At the r²SCAN+rVV10 level, lithium hexafluorotantalate (LiTaF6) (space group R-3) shows a formation energy per atom of -3.51 eV per atom.
At the DFT-HSE06 level, perovskite strontium germanate shows a formation energy per atom of -2.27 eV per atom.
At the DFT-r2SCAN level, the praseodymium terbium scandium silicide Pr2Tb2ScSi4 (space group P21/c) shows a formation energy per atom of -0.84 eV per atom.
According to r²SCAN+rVV10, BaTi4O9 (space group Pmmn) has a formation energy per atom of -3.42 eV per atom.
According to HSEsol, B3Be3F4NaO9Sr3 (space group R3m) has a formation energy per atom of -3.10 eV per atom.
According to DFT-r2SCAN, pseudobrookite-type Ga2O5Ti has a formation energy per atom of -2.50 eV per atom.
At the r²SCANh level, Al27As17BiCu9Se18 (space group Pmm2) shows a formation energy per atom of -0.70 eV per atom.
According to r²SCAN+rVV10, Ba3Sc2O6 (space group I4/mmm) has a formation energy per atom of -3.39 eV per atom.
At the DFT-r2SCAN level, the terbium manganese silicide TbMn2Si2 (space group I4/mmm) shows a formation energy per atom of -0.64 eV per atom.
At the r²SCAN+rVV10 level, Ba2Ge (space group Pnma) shows a formation energy per atom of -0.66 eV per atom.
At the DFT-r2SCAN level, Sr2Mg2Al15 (space group R-3m) shows a formation energy per atom of -0.11 eV per atom.
According to DFT-r2SCAN, Chevrel phase CaMo6S8 has a formation energy per atom of -1.03 eV per atom.
When MgTiO3 (R-3) is measured, the formation enthalpy is -1570 kJ/mol (298 K, Kubaschewski's thermochemical tables). At the r²SCAN+rVV10 level, geikielite (magnesium titanate) shows a formation energy per atom of -3.29 eV per atom.
According to DFT-r2SCAN, Mg3Rh3Bi intermetallic (space group R-3m) has a formation energy per atom of -0.42 eV per atom.
According to r²SCAN+rVV10, RbAu3Se2 (space group P-3m1) has a formation energy per atom of -0.44 eV per atom.
At the DFT-r2SCAN level, La3Au3Sb4 (space group I-43d) shows a formation energy per atom of -1.09 eV per atom.